First-principles data

Fe14AlSi (Cmmm) / PBEsol / ΔE_f -0.12 eV/atom
rhombohedral InLa2Te (R-3m) / HSE06 (remark: without LO-TO splitting) / highest Γ-point phonon frequency 149 1/cm
TiBrI2 (Ama2), +1% uniaxial strain along [010] / HSE06+D3(BJ) (remark: doubtful) / calculated E_g 0.80 eV
trigonal CoHf3Ni2Si3 (P3m1) / MACE-MPA-0 (machine-learned potential) / cell volume per atom 16.4 Å3/atom
orthorhombic Co2Pd3RuSi3 (Amm2) / r²SCAN / polycrystalline longitudinal sound velocity 5.658 km s⁻¹ / transverse sound velocity v_t of the polycrystalline aggregate 2.833 km s⁻¹ / Debye temperature from elastic constants 400.4 K
monoclinic CoFeGe4Y2 (C2), under biaxial strain of +0.75% in the (001) plane / PBEsol / cell volume per atom 17.4 Å3/atom
HgZn6S7 (R3m) / HSE06 / calculated E_g 2.01 eV
ZnSnO3 (I4/mcm) / rigid-ion Morse (force field) / lowest zone-centre optic mode frequency (negative when imaginary) -260.2 1/cm
cubic Co7Fe (Fm-3m) / MEAM (force field) / cell volume per atom 11.2 Å3/atom
tetragonal AlTa5W4 (P4/mmm) / EAM (force field) / shear modulus (VRH average) 83.26 GPa / E_VRH 219.6 GPa / elastic stiffness constant C11 293.1 GPa / elastic stiffness constant C12 159.2 GPa / elastic stiffness constant C13 161.2 GPa / elastic stiffness constant C33 272.6 GPa
rhombohedral CSbZr6 (R-3) / PBEsol / elastic stiffness constant C33 196.4 GPa / elastic stiffness constant C44 46.70 GPa / ν_VRH 0.300 / polycrystalline longitudinal sound velocity 5.065 km s⁻¹ / transverse sound velocity v_t of the polycrystalline aggregate 2.705 km s⁻¹ / Debye temperature from elastic constants 330.0 K
ScInAlN3 (P3m1), -1.2% uniaxial strain along [0001] / SevenNet-l3i5 (machine-learned potential) / energy relative to the unstrained structure 0.722 meV atom⁻¹ / tension-positive uniaxial stress -1.390 GPa
tetragonal CrPt3 (I4/mmm), antiferromagnetic order between adjacent (001) planes / PBEsol / cell volume per atom 14.4 Å3/atom [experiment: CrPt3 (Pm-3m): volume 14.52 Å³/atom (diffraction)]
tetragonal Ca4ClSbSe2 (I4/mmm), at the lattice parameters of Ca4AsSe2Cl / MACE-MPA-0 (machine-learned potential) / bulk modulus B_0 52 GPa
rhombohedral AlRu6 (R-3), at the lattice parameters of Cu6Al / r²SCAN / density of electronic states g(E) within roughly 0.2 eV on either side of the Fermi level 0.956 states/eV per atom
hexagonal silicon diphosphate (SiP2O7) (P63/m), under biaxial strain of +2% in the (0001) plane / PBEsol / static dielectric constant κ 6.0